Calculated properties

Calculations on a two-dimensional (2D) nanosheet of GeSc₂SeTe₃ with GGA-PBEsol (remark: doubtful) yield a workfunction of 4.81 eV.

Calculations on K2AgF4 in I4/mmm with GGA-PBE yield a theoretical VBM–CBM gap of 0.00 eV.

With DFT-LDA, we obtain for PtCu in C2/m (R-3m order) a N(E) within ~0.4 eV of EF of 0.476 states/eV per atom.

With PBE+D3(BJ), we obtain for trigonal SnPt₂S₆ in P3̄m1, no. 164 ((0001) in-plane biaxial strain of +1%) a lattice strain Δd/d0 of the (0001) planes of -1.502 %.

With GGA-PBE, we obtain for GeSiO4 in P21 an average electron effective mass of 0.57 m_0.

Calculations on tetragonal Bi₂O₂Se in I4/mmm, no. 139 (uniaxially strained by -4.5% along [001], zero transverse strain) with PET-OMAD-S (machine-learned potential) (remark: without LO-TO splitting) yield a highest optical phonon frequency at Γ of 424 1/cm.

With PBE+D2, we obtain for monoclinic Ge₄SSe₂Te in Cm, no. 8 (remark: doubtful: it includes the strain energy of another functional's geometry) a heat of formation of -0.21 eV atom⁻¹.

With rev-vdW-DF2, we obtain for monoclinic GaB₂N₂P in Cm, no. 8 (remark: doubtful) a hole conductivity effective mass (directional harmonic mean) of 0.506 m_0.

Calculations on tetragonal Co in I4/mmm, no. 139 with GGA-PBE yield a total magnetic moment per atom of 1.71 Bohr magnetons per atom. Experimentally, Co (P63/mmc) has a saturation moment per atom of 1.71 μB.

Calculations on 2H-Si ((0001) in-plane biaxial strain of +2.4%) with DFT-LDA yield a V/N of 20.5 Å³ per atom. Measurements on unstrained Si (Fd-3m) find a volume of 20.02 Å³/atom (diffraction).

With GGA-PBE, we obtain for orthorhombic In₃AlP₄ in Amm2, no. 38 (uniaxially strained by +2% along [010], zero transverse strain) an average electron effective mass of 0.07 m_0.

With GFN1-xTB (tight binding), we obtain for rhombohedral SnSi₆Ge₇ in R3, no. 146 ((0001) in-plane biaxial strain of -1.6%) a V/N of 23.1 Å³ per atom.

Calculations on tetragonal VMoN₂ in P4/mmm, no. 123 with r²SCAN (remark: doubtful) yield a V/N of 9.7 Å³ per atom.

With r²SCAN, we obtain for MgCd2Zn3O6 in Cm (at 15 GPa) a d_max from O to its first coordination shell of 2.164 angstrom and a volumetric strain of -9.232 %.

Calculations on cubic Ca₂OsH₆ in Fm3̄m, no. 225 with GGA-PBE (remark: without LO-TO splitting) yield a highest optical phonon frequency at Γ of 1928 1/cm.

With GGA-PBE, we obtain for trigonal HgGeN₂ in P3m1, no. 156 a mean Fermi speed of 1.701 10⁵ m/s.

Calculations on a two-dimensional (2D) nanosheet of TiSnSSe₃ with WC+SOC (remark: doubtful) yield a workfunction of 5.82 eV.

Calculations on lautite (CuAsS) in Pnma, no. 62 ((001) in-plane biaxial strain of +2.25%) with GGA-PBEsol yield a N(E) within ~0.4 eV of EF of 0.125 states/eV per atom, a strain-induced change in total energy of 5.205 meV/atom and an average of the two in-plane principal stresses (tension taken as positive) of 1.990 GPa.

With PBE0@PBE, we obtain for monoclinic Al₄P₂AsSb in Cm, no. 8 (-1.5% uniaxial deformation along [010]) a theoretical minimum direct energy gap of 2.052 eV.

Calculations on Sb2AsPF in C2/m with PBE+D3(BJ) yield a heat of formation of -0.46 eV atom⁻¹.

Calculations on rhombohedral Ga₅AlN₆ in R3, no. 146 (-1% uniaxial deformation along [0001]) with r²SCAN yield an average electron effective mass of 0.21 m_0.

Calculations on MnSe in P63/mmc (+1% uniaxial strain along [0001]) with HSEsol yield a theoretical VBM–CBM gap of 1.48 eV. In experiments on unstrained MnSe (NaCl type, Fm-3m), the band gap is 2.5 eV.

With PBEsol+SOC, we obtain for monoclinic Cd₃ZnSe₄ in Pm, no. 6 a theoretical VBM–CBM gap of 0.47 eV.

Calculations on monoclinic RuNiSi₂ in P2₁, no. 4 (-2% uniaxial deformation along [010]) with r²SCAN yield a d_max from Ni to its first coordination shell of 2.894 angstrom and a mean transverse strain ε_trans of 0.720 %.

Calculations on InGaSe2 in R3m (+4.5% uniaxial strain along [1-100], other dimensions held) with PET-OMAD-S+D3(BJ) (machine-learned potential) yield a lowest zone-center optical phonon frequency (negative if imaginary) of 42.10 1/cm.

With r²SCAN, we obtain for HoB2 in P6/mmm a total magnetic moment per atom of 1.33 Bohr magnetons per atom. In experiments on HoB2 (P6/mmm), the net moment is 3 μB/atom (in a field of 5 T, at 2 K, by magnetisation, on a single crystal).

With LAK, we obtain for SrPb in Cmcm (+2% uniaxial strain along [100]) a N(E) within ~0.2 eV of EF of 0.385 states/eV per atom and a mean Fermi speed of 4.491 10⁵ m/s.

With GGA-PBE, we obtain for orthorhombic FeNiB₂ in Amm2, no. 38 ((001) in-plane biaxial strain of -1.2%) a unit-cell edge length a of 2.959 angstrom, a lattice constant b of 2.879 angstrom, a c-axis length of 7.418 angstrom, a density of 7.156 g/cm^3, a mean nearest-neighbour distance of 1.967 angstrom and a shortest bond length from Fe to its first coordination sphere of 2.131 angstrom.

With GGA-PBEsol, we obtain for monoclinic HfTi₂VO₈ in P2, no. 3 ((010) in-plane biaxial strain of +0.8%) a d_max from Ti to its first coordination shell of 2.118 angstrom and a lattice strain Δd/d0 of the (010) planes of -0.811 %.

Calculations on rhombohedral TiNbC₂ in R3̄m, no. 166 with r²SCAN yield a V/N of 10.7 Å³ per atom.

With MACE-MPA-0 (machine-learned potential), we obtain for monoclinic V₃Mn₃Sn₂ in Pm, no. 6 (-2% uniaxial deformation along [010]) a V/N of 14.7 Å³ per atom.

Calculations on cubic ZnO in F4̄3m, no. 216 (+3% (111) biaxial strain, out-of-plane dimension fixed) with DFT-LDA yield a lowest zone-center optical phonon frequency (negative if imaginary) of 352.2 1/cm.